DFT results

formula, space group, case, theory, volume [Å³ per atom], observed
hexagonal titanium silicide TiSi2, "P6_422, No. 181", -, DFT (r2SCAN), 14.0, TiSi2 (Fddd): volume 14.14 Å³/atom (diffraction)
rhombohedral In4Al3N2As5, "R3m, No. 160", -, DFT (r2SCAN), 22.1, -
monoclinic Ca-Ni-Pt compound Ca8Ni3Pt, "Pm, No. 6", -, PET-OMat-S (machine-learned potential), 29.1, -
monoclinic Pb4H8N2S2, "C2/c, No. 15", -, r2SCAN+rVV10, 16.1, -
LaCoGe6, P4/mmm, -, DFT (PBEsol), 18.8, -
trigonal W3S2Se2Te2, "P3m1, No. 156", under biaxial strain of -2% in the (0001) plane, HSE06+D3(BJ), 19.3, -
tetragonal Ir4Rh4Zn4Al3Ga, "P-42m, No. 111", -, DFT (r2SCAN), 13.4, -
Rb2SrSn2Te4, C2/m, -, hybrid DFT (HSE06), 39.4, -
rhombohedral Ti-Ni compound Ti3Ni4, "R-3, No. 148", under 9 GPa, MACE-MPA-0 (machine-learned potential), 12.5, Ti3Ni4 (R-3) at ambient pressure: volume 13.23 Å³/atom (diffraction)
orthorhombic C10H4F2O2S, "Pnma, No. 62", -, rVV10, 11.0, "volume 11.22 Å³/atom (120 K, diffraction)"
rhombohedral mercury zinc telluride Hg3Zn4Te7, "R3m, No. 160", "R3m ordered phase, 14% dissimilar pairs", Stillinger-Weber (force field), 30.5, -
orthorhombic CO2, "Pbcn, No. 60", under 4.5 GPa, r2SCAN+rVV10, 11.1, "CO2 (Pa-3) at ambient pressure: volume 14.82 Å³/atom (150 K, diffraction)"